{"compound": "KLaTi2O6", "space_group": "Amm2", "system": "Bi substituting for La (Bi(La)), 1 of 4 replaced", "method": "DFT (LDA)", "remark": "doubtful: the cells may differ in a second way, such as a distortion that only some of them made, so their differences needn't come from the stated change", "calculated largest gap near EF [eV]": 2.191, "calculated HOMO-LUMO gap [eV]": 2.191}
{"compound": "WMoTe4", "space_group": "Cm", "method": "HSEsol", "calculated bandgap energy [eV]": 1.24}
{"compound": "Sb4SeS5", "system": "sheet", "method": "DFT-r2SCAN", "remark": "doubtful", "E_vac − E_VBM [eV]": 6.23}
{"compound": "δ-MoN", "space_group": "P63mc", "method": "RPBE", "near-Fermi-level density of states (DOS, window half-width ≈ 0.4 eV) [states/eV per atom]": 0.408}
{"compound": "beta-trisilicon tetranitride", "system": "(0001) surface plane, 7.3 Å thin film", "method": "DFT-PBE", "E_vac − E_VBM [eV]": 5.76}
{"compound": "NbN (niobium(III) nitride)", "system": "(11-20) thin film, ~7 Å thick, outermost Nb replaced by Ta", "method": "DFT-HSE06", "calculated bandgap energy [eV]": 0.00}
{"compound": "macedonite (lead(II) titanate)", "system": "neutral Pb vacancy (V(Pb)), 30 atoms per supercell, pure elements as reference", "method": "PW91", "remark": "doubtful: it includes the strain energy of another functional's geometry", "energy of formation [eV]": 3.82}
{"compound": "Hg2Mg2S3Se", "space_group": "P3m1", "system": "Al substituting for Hg (site 1 of 2), 25% Al", "method": "PBE+D3", "calculated largest gap near EF [eV]": 0.377, "calculated HOMO-LUMO gap [eV]": 0.000}
{"compound": "In2V2O3S3", "space_group": "C2", "system": "Cl substituting for S (Cl(S)) (4-fold site), 16.7% Cl doping", "method": "DFT-PBE", "a-axis lattice constant [Å]": 10.89, "cell parameter along the b axis [Å]": 5.758, "c [Å]": 6.418, "average distance from the dopant site to its 4 nearest neighbors [Å]": 2.835, "ΔV/V (per-atom volumes) [%]": 2.029}
{"compound": "rhombohedral LaAlO3", "space_group": "R-3c", "system": "(11-20) surface, 8.0 Å film", "method": "DFT-PBEsol", "E_vac − E_CBM [eV]": 2.45}
{"compound": "MgZn3S2Se2", "space_group": "Amm2", "system": "neutral Se antisite on the Mg site (Se(Mg)), 32 atoms per supercell, pure elements as reference", "method": "PET-OMat-S (machine-learned potential)", "energy of formation [eV]": 4.28}
{"compound": "rocksalt lutetium monobismuthide", "system": "(001) surface plane, 18.4 Å thin film", "method": "rSCAN", "calculated bandgap energy [eV]": 0.00, "expt.": "bulk LuBi (Fm-3m): band gap = 0 eV (metallic, no gap)"}
{"compound": "C", "space_group": "R-3m", "method": "DFT (LDA)", "volume per atom [Å^3/atom]": 8.7, "expt.": "C (Fd-3m): volume = 5.67 Å³/atom (303 K, diffraction)"}
{"compound": "NbMo3Co8", "space_group": "P-4m2", "method": "DFT-r2SCAN", "calculated bandgap energy [eV]": 0.00}
{"compound": "marcasite-type ruthenium diarsenide", "space_group": "Pnnm", "system": "(010) surface plane, 12.3 Å thin film", "method": "DFT-PBEsol", "mean distance to the closest neighbouring atom [Å]": 2.403, "extent of the slab's atomic coordinates along the surface normal [Å]": 11.00, "minimum atomic pair distance r_min [Å]": 2.307}
{"compound": "InGaSe2", "space_group": "R3m", "method": "PBE+D3(BJ)", "orientationally averaged effective hole mass (harmonic average) [m0]": 0.119, "VRH shear modulus G [GPa]": 16.94, "VRH-averaged elastic modulus E [GPa]": 42.53, "C11 [GPa]": 75.71, "C12 [GPa]": 21.60}